In3AsS3 [Cm]; HSE06 (remark: without LO-TO splitting); highest optical phonon frequency at Γ 352 cm^-1
ZrNi6Al [P4/mmm], at 4 GPa; MACE-MPA-0 (machine-learned potential) (remark: without LO-TO splitting); highest optical phonon frequency at Γ 305 cm^-1
AlIn2ScN4 [Pmm2, No. 25]; PBEsol (remark: without LO-TO splitting); highest optical phonon frequency at Γ 631 cm^-1
Ca2AuP [R3m]; PBEsol (remark: without LO-TO splitting); highest optical phonon frequency at Γ 266 cm^-1
chalcopyrite CuGaS2 [I-42d], +1.5% biaxial strain in the (001) plane; LDA (remark: without LO-TO splitting); highest optical phonon frequency at Γ 361 cm^-1 [lab value: unstrained CuGaS2 (chalcopyrite, I-42d): highest zone-centre phonon 372 cm⁻¹ (Raman spectroscopy)]
TiZr2Mg3N6 [C2/m, No. 12]; MACE-MPA-0 (machine-learned potential) (remark: without LO-TO splitting); highest optical phonon frequency at Γ 603 cm^-1
Pt2Nb [Immm, No. 71], +1% [010] uniaxial strain; PBEsol (remark: without LO-TO splitting); highest optical phonon frequency at Γ 196 cm^-1
hexagonal WC [P-6m2], +4.5% shear strain between [0001] and [11-20]; MACE-MPA-0 (machine-learned potential) (remark: without LO-TO splitting); highest optical phonon frequency at Γ 633 cm^-1
Ag2K [Imma, No. 74], lattice parameters set to KIn2 values; PET-OMAD-S (machine-learned potential) (remark: without LO-TO splitting); highest optical phonon frequency at Γ 140 cm^-1
CdRb2Cl2Br2 [I4/mmm, No. 139]; HSE06 (remark: without LO-TO splitting); highest optical phonon frequency at Γ 219 cm^-1
Cu2ZnBaP2 [P-3m1, No. 164]; r²SCAN (remark: without LO-TO splitting); highest optical phonon frequency at Γ 285 cm^-1
AgCuLa2Mg2P4 [Cm, No. 8]; r²SCAN (remark: without LO-TO splitting); highest optical phonon frequency at Γ 349 cm^-1
SrMgGe [Pnma]; PET-OMAD-S (machine-learned potential) (remark: without LO-TO splitting); highest optical phonon frequency at Γ 243 cm^-1
Ge5Sn [I-4m2]; PBEsol (remark: without LO-TO splitting); highest optical phonon frequency at Γ 265 cm^-1
Al4Ru2Ti3Sc3 [I4/mmm, No. 139], under +4.5% shear between [100] and [001]; PBEsol (remark: without LO-TO splitting); highest optical phonon frequency at Γ 363 cm^-1
Al4InSb5 [Imm2, No. 44]; PBEsol (remark: without LO-TO splitting); highest optical phonon frequency at Γ 316 cm^-1
YZn2Ga2 [I4/mmm]; PBEsol (remark: without LO-TO splitting); highest optical phonon frequency at Γ 265 cm^-1
monoclinic zinc tungstate; MACE-MPA-0+D3(BJ) (machine-learned potential) (remark: without LO-TO splitting); highest optical phonon frequency at Γ 855 cm^-1 [lab value: highest zone-centre phonon 908 cm⁻¹ (wolframite, monoclinic, powder, 300 K, Raman scattering)]
Ca2RbCl5 [Immm, No. 71], P = 4.5 GPa; PBEsol (remark: without LO-TO splitting); highest optical phonon frequency at Γ 308 cm^-1
Al3InP3Sb [P3m1, No. 156], lattice parameters set to InGa3P3Sb values; SevenNet-0 (machine-learned potential) (remark: without LO-TO splitting); highest optical phonon frequency at Γ 408 cm^-1
Co4AgNb [F-43m, No. 216], lattice parameters set to NbAgCu4 values; HSEsol (remark: doubtful; without LO-TO splitting); highest optical phonon frequency at Γ 373 cm^-1
sodium zinc arsenate [I-4, No. 82], -2% [100] uniaxial strain; PBEsol (remark: without LO-TO splitting); highest optical phonon frequency at Γ 811 cm^-1
LiY2Mg [P4mm, No. 99]; PET-OMat-S (machine-learned potential) (remark: without LO-TO splitting); highest optical phonon frequency at Γ 294 cm^-1
AgPtNaGe2 [I-4m2, No. 119]; SevenNet-0 (machine-learned potential) (remark: without LO-TO splitting); highest optical phonon frequency at Γ 202 cm^-1